Compound	Symmetry	System	experiment	Theory	Result
Mo2 Ta1	Fd-3m	-	-	r2SCAN	electronic density of states near the Fermi level (within about 0.2 eV) 0.932 states/eV per atom
Cd1 Co4 In3	P4/mmm	-	-	PET-OMat-S (machine-learned potential)	Voigt–Reuss–Hill shear modulus 50.43 GPa; Hill-averaged Young's modulus 132.5 GPa; elastic constant C11 153.3 GPa; elastic constant C12 103.0 GPa; elastic constant C13 99.66 GPa; elastic constant C33 156.8 GPa
Li6 O6 U1	R-3m	+3% uniaxial strain along [1-100]	-	HSE06	computed band-gap energy 4.02 eV
Au1 Ca1 Cd3	I4mm	-	-	PET-OMat-S (machine-learned potential)	bulk elastic modulus 46 GPa
Cu1 Ga2 Zn1	Cmcm	-	-	PBEsol	electronic density of states near the Fermi level (within about 0.2 eV) 0.259 states/eV per atom; Voigt–Reuss–Hill shear modulus 24.97 GPa; Hill-averaged Young's modulus 68.50 GPa; VRH Poisson's ratio 0.372; aggregate compressional wave velocity VP 4.075 km/s; vt (polycrystal) 1.841 km/s
Be3Hg3SeTe5	P3m1	+1% uniaxial strain along [0001]	-	r2SCAN	E_strain 0.755 meV/atom; uniaxial normal stress (compression negative) 0.886 GPa
In1 K1 Se2	I-42d	-	In1 K1 Se2 (C2/c): optical gap = 2.71 eV (at an unstated temperature, from a Tauc plot of absorption, on a film)	TM	computed band-gap energy 1.47 eV
O5 V1 W1	Cm	-	-	PBEsol	magnetic moment 0.12 μB per atom